Simulation summary

Task: estimate the PET-OMAD-S (machine-learned potential) result for rhombohedral Pb2SSe [R-3m, #166] (biaxially strained by +3% in the (11-20) plane).
Answer: volume 28.0 Å³/atom

Task: estimate the GGA-PBE result for beta-AlGaO3 [C2/m, #12].
Answer: computed smallest direct gap 3.042 eV
Experimentally, AlGaO3 (alloy, R-3c) has a band gap of 6.45 eV (film, XPS energy-loss onset).

Task: estimate the GGA-PBE result for half-Heusler HfNiPb.
Answer: formation energy -0.30 eV/atom

Q: What does GGA-PBE give for rhombohedral Cr2N5Ti2Zr [R3m, #160] (+2% strain applied along the [0001] axis)?
A: The density of states within about 0.2 eV of the Fermi level is 0.356 states/eV per atom, the spin polarisation near the Fermi level is -21.96 %, the largest spin moment on one atom is 2.379 μB, the energy relative to the unstrained cell is 3.495 meV/atom and the uniaxial stress, positive in tension is 5.992 GPa.